crystal  symmetry  functional  result
Pb₄IF₇  Cmcm  a Pourbaix diagram (r²SCAN, with tabulated energies of ions and oxides)  highest proportion of atoms, excluding oxygen and hydrogen, that pass into solution or the gas phase between pH 5 and 9 and between 0.6 and 1 V 100 %; Pilling–Bedworth-type ratio (O-containing solid product volume over parent volume) at the point of lowest stability in the pH 5 to 9, 0.6 to 1 V window 0.0; worst-case driving force for decomposition in water (5 ≤ pH ≤ 9, 0.6 to 1 V) 0.16 eV per atom; maximum log₁₀ solubility (mol/kg) for pH 5–9 and potentials from 0.6 to 1 V -0.30
Mo₃S₂Cl₆  P3m1  PBEsol  volume per atom 23.2 Å^3/atom
NpRa₂KO₆  I4/m  r2SCAN  volume per atom 18.2 Å^3/atom
TaNaCl₆  R3̄  PBE  calculated smallest direct band-gap energy E_g,dir 2.94 eV
B2 ZnTi  -  r²SCAN+rVV10  calculated band gap 0.00 eV
AlCs₃BrCl₅  F4̄3m  r2SCAN  net magnetic moment μ 0.00 μB/atom
hexagonal La₂O₂S  -  r2SCAN  shear modulus G 53 GPa; Young's modulus (Y) 135 GPa
AlBe₅  F4̄3m  r2SCAN  calculated band gap 0.00 eV
LuKTe₂  P6₃/mmc  r²SCAN+rVV10  net magnetic moment μ 0.00 μB/atom
RuCdPb₂O₆  C2/m  r2SCAN  ρ_calc 8.91 g/cm³; E_compound − E_competing phases 48 meV atom⁻¹; crystal binding energy relative to isolated atoms 4.17 eV per atom; total DOS at the Fermi energy 0.20 per eV per atom
half-Heusler PbAuGd  -  r2SCAN  ρ_calc 11.65 g/cm³; E_compound − E_competing phases -103 meV atom⁻¹; crystal binding energy relative to isolated atoms 4.21 eV per atom; total DOS at the Fermi energy 0.02 per eV per atom
NiCaSb  F4̄3m  r2SCAN  ρ_calc 5.61 g/cm³; E_compound − E_competing phases 162 meV atom⁻¹; crystal binding energy relative to isolated atoms 3.68 eV per atom; total DOS at the Fermi energy 0.97 per eV per atom